DFT results

At the LDA level, CrFeIrPt (No. 25) ((1,1) superlattice) (remark: not the ground state) shows a net magnetic moment of 1.28 μB/atom.

According to AM05, WFePt2 (No. 123) has a net magnetic moment of 0.83 μB/atom.

At the HSE06 level, Gd3GaO (No. 221) (remark: doubtful: the run may have ended in a false, metastable or unconverged electronic or spin state) shows a net magnetic moment of 4.39 μB/atom.

At the r2SCAN level, Co2Ni (No. 62) shows a net magnetic moment of 1.42 μB/atom.

At the PBEsol level, GdLuO3 (No. 156) ((1,1) superlattice) shows a net magnetic moment of 1.40 μB/atom.

According to LDA (VWN), CoNiFe2 (Imm2) has a net magnetic moment of 1.52 μB/atom.

At the PBEsol level, NiCo3Al2 (No. 123) shows a net magnetic moment of 0.38 μB/atom.

At the HSE03 level, Ni3Pd3Cd2 (No. 187) ((1,1) superlattice) shows a net magnetic moment of 0.38 μB/atom.

At the r²SCAN+rVV10 level, CrWMn2O8 (No. 38) ((1,1) superlattice) shows a net magnetic moment of 0.83 μB/atom.

According to HSE06, L10 NiFe has a net magnetic moment of 1.89 μB/atom. In the lab, Fe0.5Ni0.5 (alloy, Fm-3m) shows a saturation moment per atom of 1.69 μB (experimental value quoted from Swartzendruber et al.).

According to r²SCAN+rVV10, ReWTe4 (P-3m1) (2 + 2 superlattice) has a net magnetic moment of 0.16 μB/atom.

At the vdW-DF2 level, MnCuCo4Sn2 (No. 123) ((2,2) superlattice) shows a net magnetic moment of 0.81 μB/atom.

According to WC, MnFeCo6Ga4 (No. 65) ((1,1) superlattice) has a net magnetic moment of 0.80 μB/atom.

According to PBEsol+SOC, CaCe3Se4 (Cmmm) has a net magnetic moment of 0.34 μB/atom.

According to HSE06, GdInAl2 (No. 123) has a net magnetic moment of 1.78 μB/atom.

According to TPSS, CoCuF4 (Cmmm) (1 + 1 superlattice) has a net magnetic moment of 0.67 μB/atom.

At the rev-vdW-DF2 level, MnSeS (No. 156) ((1,1) superlattice) shows a net magnetic moment of 0.90 μB/atom.

At the BEEF-vdW level, Co2PtPdCuSi (No. 25) ((1,1) superlattice) shows a net magnetic moment of 0.45 μB/atom.

At the SOGGA11 level, Co2Al2SiGe (No. 99) ((1,1) superlattice) (remark: doubtful) shows a net magnetic moment of 0.11 μB/atom.

According to HLE17, Fe6ScAlN (No. 123) ((2,2) superlattice) has a net magnetic moment of 1.41 μB/atom.

At the PBEsol level, HfFeIr2Co2Al2 (No. 115) shows a net magnetic moment of 0.70 μB/atom.

According to PBEsol, HfMn2Co2Zn (Imm2) (1 + 1 superlattice) (remark: not the ground state) has a net magnetic moment of 0.52 μB/atom.

At the BLYP+U+SOC level, AmI3 (No. 176) shows a net magnetic moment of 1.37 μB/atom.

At the HSE06 level, Ni2Pd2Au (No. 47) ((1,1) superlattice) (remark: doubtful: the run may have ended in a false, metastable or unconverged electronic or spin state) shows a net magnetic moment of 0.51 μB/atom.

According to r²SCAN+SOC, Fe6AlGa (Pmmn) (2 + 2 superlattice) has a net magnetic moment of 1.77 μB/atom.

At the PBEsol level, Fe3Pd4Ni (No. 139) shows a net magnetic moment of 1.37 μB/atom.

According to PBEsol+U, Ca2Eu2As2O (No. 35) ((2,2) superlattice) has a net magnetic moment of 2.00 μB/atom.

According to r2SCAN, Sr2Ca2NiCo3 (No. 6) ((2,2) superlattice) has a net magnetic moment of 0.50 μB/atom.

According to mTASK, WMnO4 (Cmcm) (remark: not the ground state) has a net magnetic moment of 0.83 μB/atom.

According to PBEsol, Ta2Cr3Co (R-3m) (remark: doubtful) has a net magnetic moment of 0.13 μB/atom.

At the PBEsol level, GdYRu2Pd2 (No. 51) ((2,2) superlattice) shows a net magnetic moment of 1.17 μB/atom.

According to PBEsol, MnIr3 (No. 194) (remark: not the ground state) has a net magnetic moment of 0.40 μB/atom.